1. TiGeC<sub>2</sub> (space group P6<sub>3</sub>mc, hexagonal), -0.8% biaxial strain in the (0001) plane: GGA-PBEsol V/N 12.5 A^3/atom
2. TiSnSi2O8 (space group Pm): GGA-PBEsol V/N 9.5 A^3/atom
3. Pd (space group Fm-3m, cubic): GGA-PBEsol V/N 14.6 A^3/atom [lab value: volume 14.71 Å³/atom (diffraction)]
4. titanium tantalum carbide (Ti<sub>5</sub>TaC<sub>4</sub>) (space group P3m1, trigonal): r²SCAN+rVV10 V/N 12.4 A^3/atom
5. gallium scandium nitride (GaSc<sub>3</sub>N<sub>4</sub>) (space group P-6m2, hexagonal): GGA-PBEsol V/N 12.7 A^3/atom
6. Na2O (space group Fm-3m): DFT-LDA V/N 13.2 A^3/atom [lab value: volume 14.25 Å³/atom (diffraction)]
7. TiGeSi (space group F222, orthorhombic), -1.5% uniaxial strain along [100]: GGA-PBEsol V/N 14.5 A^3/atom
8. manganese zinc oxide (MnZnO<sub>2</sub>) (space group P3m1, trigonal), spins alternating (10-11) planes: GGA-PBEsol V/N 12.1 A^3/atom
9. cadmium zinc tin antimonide (CdZnSn<sub>2</sub>Sb<sub>4</sub>) (space group Ama2, orthorhombic): MACE-MPA-0 (machine-learned potential) V/N 34.2 A^3/atom
10. barium europium iodide (BaEu<sub>3</sub>I<sub>8</sub>) (space group I4/mmm, tetragonal): PBE+U V/N 44.4 A^3/atom
11. Sn<sub>2</sub>GeTe<sub>3</sub> (space group P-3m1, trigonal), -0.8% biaxial strain in the (10-10) plane: GGA-PBEsol V/N 28.8 A^3/atom
12. InBP<sub>2</sub> (space group P3m1, trigonal): GGA-PBEsol V/N 17.7 A^3/atom
13. Sn<sub>2</sub>GeSeTe<sub>2</sub> (space group P-3m1, trigonal), -1.6% biaxial strain in the (0001) plane: PET-OMAD-S (machine-learned potential) V/N 27.2 A^3/atom
14. iron cobalt boride (FeCoB<sub>2</sub>) (space group Amm2, orthorhombic): GGA-PBE V/N 7.9 A^3/atom
15. Pb3CdS4 (space group Pmmm), +2% biaxial strain in the (001) plane: GGA-PBE V/N 26.1 A^3/atom
16. CsO<sub>3</sub>Cl (space group Pmn2<sub>1</sub>, orthorhombic), +3% biaxial strain in the (100) plane: DFT-LDA V/N 17.5 A^3/atom [lab value: unstrained CsO3Cl (R3m): volume 19.67 Å³/atom (298 K, diffraction)]